TiNbVN3 in Imm2, +1.5% biaxial strain in the (100) plane by LDA → theoretical E_gap 0.00 eV
CuPt-ordered GaP0.5As0.5, (0001) plane strained biaxially by +2% by AM05 → theoretical E_gap 0.63 eV; vs observed: unstrained GaP0.5As0.5 (alloy, F-43m): band gap = 2.0 eV (300 K)
monoclinic GeSiN2O in Cm, -1.5% biaxial strain parallel to (001), zero out-of-plane strain by HSE03 → theoretical E_gap 5.09 eV
trigonal ordered Na1.5Li1.5Bi in P3m1 by PBE → theoretical E_gap 0.15 eV
Y6ScAlN8 in C2/m by PBEsol (remark: doubtful: the gap is so narrow that the bands may be crossed or inverted) → theoretical E_gap 0.12 eV
GaSc2H9 in P-3m1 by revPBE → theoretical E_gap 2.10 eV
trigonal TaW in P3m1 by r2SCAN → theoretical E_gap 0.00 eV
rhombohedral Bi2FeAlO6 in R3, +4.5% shear deformation between [1-100] and [0001] by PBEsol (remark: doubtful) → theoretical E_gap 0.68 eV
monoclinic Si2GeN4 in P21/m, (100) plane strained biaxially by -1.2% by HSE06@PBE → theoretical E_gap 5.43 eV
monoclinic ordered Sn0.5Ge0.5Sb2Te4 in P2/m, ε_[100] = +0.75%, uniaxial by LDA (remark: doubtful: the gap is so narrow that the bands may be crossed or inverted) → theoretical E_gap 0.09 eV
orthorhombic PbBr2 in Pnma by rev-vdW-DF2 → theoretical E_gap 2.42 eV
cubic TiSiO4 in F-43m by GW (G0W0 from PBE) → theoretical E_gap 6.93 eV
CsAgMgSe2 in P-4m2 by GW (G0W0 from PBE) → theoretical E_gap 1.01 eV
Rb2Cs2PBr in R-3m, on the lattice of Rb2Cs2PCl by HSE03 (remark: doubtful: the step to a band edge, which was taken from another method's bands, may not hold here) → theoretical E_gap 0.39 eV
tetragonal ZnGe2Sn3O6 in P4mm by HSE06@PBE → theoretical E_gap 2.15 eV
monoclinic InGaAlN3 in Cm, -1.5% biaxial strain parallel to (001), zero out-of-plane strain by PBE0@PBE → theoretical E_gap 3.26 eV
hexagonal ordered Mg0.5Cd0.5Se in P63mc, at the lattice parameters of MgZnSe2 by HSE06@PBE → theoretical E_gap 2.44 eV
tetragonal CdSnO2 in P4mm, at the lattice parameters of MgSnO2 by HSE06@PBE → theoretical E_gap 1.17 eV
hexagonal KGeAsI2 in P-6m2, pressurized to 1.5 GPa by PBE → theoretical E_gap 0.00 eV
monoclinic LiCrO2 in C2/m by HSEsol → theoretical E_gap 4.35 eV
tetragonal FePd2PtNi4 in P4mm, +2.25% [001] uniaxial strain, lateral dimensions fixed by r2SCAN → theoretical E_gap 0.00 eV
orthorhombic TaReSn2S8 in Pmm2 by LDA → theoretical E_gap 0.00 eV
BiSbGa2Te6, sheet by HSE06@PBE → theoretical E_gap 0.85 eV
cubic ZrRu3C in Pm-3m by SCAN → theoretical E_gap 0.00 eV
KPd2O3 in R-3m by PBE → theoretical E_gap 0.30 eV
orthorhombic Co3Pt3Ni2 in Pmm2 by LAK → theoretical E_gap 0.00 eV
cubic Pb4SiIBr3 in P-43m, at the lattice parameters of Ca4SiIBr3 by PBE → theoretical E_gap 0.00 eV
NiAs-type CrTe, ε_[11-20] = +1%, uniaxial by SCAN → theoretical E_gap 0.00 eV; vs observed: unstrained CrTe (B8_1 (NiAs type), P63/mmc): band gap = 0 eV (metallic, no gap)
orthorhombic Li2SiO3 in Cmc21, -2.4% biaxial strain parallel to (100), zero out-of-plane strain by HSE06@PBE → theoretical E_gap 7.59 eV
tetragonal Ba2ScTaO6 in P4/mmm, (110) plane strained biaxially by +1.5% by PBEsol → theoretical E_gap 1.06 eV; vs observed: unstrained Ba2ScTaO6 (Fm-3m): band gap = 4.66 eV (powder, diffuse reflectance)
PtTe2, sheet by WC → theoretical E_gap 0.70 eV
rhombohedral Bi3SbTe6 in R3m, (0001) plane strained biaxially by -1.5% by r2SCAN+D3(BJ) → theoretical E_gap 0.68 eV